DFT results

DFT (PBE) predicts that rock-salt lead sulfide has a formation energy from the elements of -0.54 eV atom⁻¹. In experiments on PbS (Fm-3m), the formation enthalpy is -24 kcal/mol (galena, 298 K).
LAK predicts that BaPd(IO$_{3}$)$_{4}$ [P1, #1] has a formation energy from the elements of -0.83 eV atom⁻¹.
RPBE predicts that Ta3N5 [Cmcm] has a formation energy from the elements of -0.89 eV atom⁻¹. In the lab, it shows a formation enthalpy of -849.8 kJ/mol (powder, high-temperature oxide melt drop solution calorimetry).
BLYP gives γ-titanium aluminide a formation energy from the elements of -0.40 eV atom⁻¹. As measured, it has a formation enthalpy of -72.7 kJ/mol.
r2SCANh gives olivine lithium iron phosphate a formation energy from the elements of -2.32 eV atom⁻¹. Experiment gives it a formation enthalpy of -2.393 eV/atom (triphylite, 298 K).
B3LYP predicts that Li$_{2}$WO$_{3}$(TeO$_{3}$) [P2$_{1}$/c, #14] has a formation energy from the elements of -2.01 eV atom⁻¹.
r2SCAN, corrected for spin-orbit coupling predicts that LaPt [Cmcm, #63] has a formation energy from the elements of -1.24 eV atom⁻¹. Measurements on LaPt (Cmcm) find a formation enthalpy of -199 kJ/mol, or -1.03 eV/atom (298 K, high temperature calorimetry).
rev-vdW-DF2 predicts that α-BaZn$_{2}$As$_{2}$ has a formation energy from the elements of -0.72 eV atom⁻¹.
DFT-LDA gives hexagonal WC [P-6m2] a formation energy from the elements of -0.25 eV atom⁻¹. When it is measured, the formation enthalpy is -40.47 kJ/mol (298.15 K).
DFT-LDA predicts that AlB2-type holmium diboride has a formation energy from the elements of -0.67 eV atom⁻¹.
revPBE+D3 predicts that orthorhombic cobalt monophosphide has a formation energy from the elements of -0.78 eV atom⁻¹. In the lab, CoP (Pnma) shows a formation enthalpy of -35 kcal/mol (298 K).
SCAN gives Zn$_{2}$MoO$_{4}$(SeO$_{3}$) [P2$_{1}$, #4] a formation energy from the elements of -1.63 eV atom⁻¹.
MS2 gives YAB (YAl3(BO3)4) [R32] a formation energy from the elements of -2.92 eV atom⁻¹.
HSEsol predicts that 1T-NiTe2 [P-3m1] has a formation energy from the elements of -0.33 eV atom⁻¹. Experiment gives it a formation enthalpy of -21 kcal/mol (298 K).
r2SCAN meta-GGA gives fluorite-type LuH2 [Fm-3m] a formation energy from the elements of -0.75 eV atom⁻¹. Measurements on it find a formation enthalpy of -49.5 kcal/mol, or -0.716 eV/atom (from dissociation pressures).
MS2 predicts that FeB-type YPt has a formation energy from the elements of -1.19 eV atom⁻¹. Experimentally, it has a formation enthalpy of -208 kJ/mol (powder, direct synthesis calorimetry at 1473 K).